DFT results

Task: estimate the r2SCAN meta-GGA result for In₂Al₂P₃Sb (Pmm2).
Answer: density 4.126 g/cm^3, avg. NN distance rNN 2.494 angstrom, a 4.121 angstrom, unit cell dimension b 4.152 angstrom, lattice parameter c 11.72 angstrom and mean bond length between the Sb site and its 4 nearest neighbours 2.685 angstrom

Task: estimate the r2SCAN meta-GGA result for α-Ga2O3 (R-3c).
Answer: density 6.457 g/cm^3, avg. NN distance rNN 1.925 angstrom, a 4.985 angstrom, lattice parameter c 13.44 angstrom and closest interatomic contact involving gallium 1.925 angstrom
In experiments on it, the density is 6.44 g/cm³ (α, X-ray density) and a = 4.979, c = 13.429 Å (α (corundum type), 297 K, X-ray diffraction).

Task: estimate the DFT (PBEsol) result for Ta₆GeSi₂ (P6̄2m).
Answer: density 13.80 g/cm^3, avg. NN distance rNN 2.618 angstrom, a 7.062 angstrom, lattice parameter c 3.383 angstrom and average Ta-site bond length (first coordination sphere) 2.799 angstrom

Q: What does r2SCAN meta-GGA give for IrRhZnAl (F4̄3m)?
A: The density is 12.07 g/cm^3, the avg. NN distance rNN is 2.587 angstrom, the a is 5.975 angstrom and the mean bond length between the Al site and its 8 nearest neighbours is 2.587 angstrom.

Task: estimate the r2SCAN meta-GGA result for AuAlSe₂O₈ (C2/m).
Answer: density 4.750 g/cm^3, avg. NN distance rNN 1.693 angstrom, a 8.461 angstrom, unit cell dimension b 5.279 angstrom, lattice parameter c 8.113 angstrom and β (conventional cell) 100.3 degrees

Task: estimate the r2SCAN meta-GGA result for Ba₂Cd₂Au₄ZnHg (C222).
Answer: density 10.22 g/cm^3, avg. NN distance rNN 2.874 angstrom, a 6.443 angstrom, unit cell dimension b 12.26 angstrom, lattice parameter c 6.390 angstrom and mean bond length between the Hg site and its 8 nearest neighbours 3.088 angstrom

Task: estimate the r2SCAN meta-GGA result for NiSnF₆ (R3̄).
Answer: density 4.701 g/cm^3, avg. NN distance rNN 1.978 angstrom, a 5.076 angstrom, lattice parameter c 13.84 angstrom and mean bond length between the Sn site and its 6 nearest neighbours 1.976 angstrom
Experimentally, it has a = 5.152, c = 13.763 Å.

Q: What does r2SCAN meta-GGA give for CdSc₃C (Pm3̄m)?
A: The density is 4.564 g/cm^3, the avg. NN distance rNN is 2.465 angstrom, the a is 4.552 angstrom and the mean bond length between the C site and its 6 nearest neighbours is 2.276 angstrom.